According to PBEsol, UReB3 (P63/mmc, hexagonal) (uniaxial [11-20] strain of +2.4%) has a volume per atom of 11.3 Å^3/atom. As measured, unstrained UReB3 (P63/mmc) has a volume of 11.40 Å³/atom (diffraction).
According to PBEsol, KTlCdHfS4 (I222, orthorhombic) (remark: doubtful) has a hole effective mass (harmonic mean over directions) of 0.866 m_0.
According to r2SCAN, Hf4PbC2As (P-6m2) has a volume per atom of 16.8 Å^3/atom.
At the PBEsol level, Pd2SnSb (Amm2, orthorhombic) shows a volume per atom of 18.9 Å^3/atom.
According to PBEsol, Mg2Cd2ZnS5 (P1, triclinic) (P1 ordered phase, 60% dissimilar pairs) has a conduction-band effective mass of 0.19 m_0.
According to PBEsol+DMFT, ZrTiSe3Te (Cm, monoclinic) has a computed E_gap of 0.00 eV.
At the PET-OMat-S (machine-learned potential) level, Cu2TiSeTe2 (Cmc21, orthorhombic) (uniaxial [010] strain of -1%) shows a volume per atom of 21.3 Å^3/atom.
At the HSE06 level, TlIn4I5 (R-3m, rhombohedral) shows a computed E_gap of 1.99 eV.
At the TM level, Cs2NaNbOF5 (I4mm, tetragonal) shows an electronic density of states near the Fermi level (within about 0.2 eV) of 0.544 states/eV per atom.
According to HSE06, SnHg3S4 (Pmm2) has a computed E_gap of 1.02 eV.
At the HSE12s level, Au6BBi2 (Fm-3m) (remark: doubtful) shows an electronic density of states near the Fermi level (within about 0.2 eV) of 0.411 states/eV per atom.
According to HSE06, L12 Pt3Ag (Pm-3m, cubic) (uniaxial [111] strain of +2.25%) has a computed E_gap of 0.00 eV.
At the r²SCAN+D3(BJ) level, Zr3S2SeTe3 (R3) shows a volume per atom of 27.4 Å^3/atom.
According to LDA, YTaBi2O8 (Immm, orthorhombic) (remark: doubtful: it includes the strain energy of another functional's geometry) has a formation energy from the elements of -2.37 eV atom⁻¹.
According to PBEsol, ordered LaAl0.75Ga0.25 (C2/m, monoclinic) has a B_0 of 57 GPa.
According to vdW-DF, Ir3Ni2Cu (P3m1, trigonal) has an electronic density of states near the Fermi level (within about 0.2 eV) of 1.380 states/eV per atom.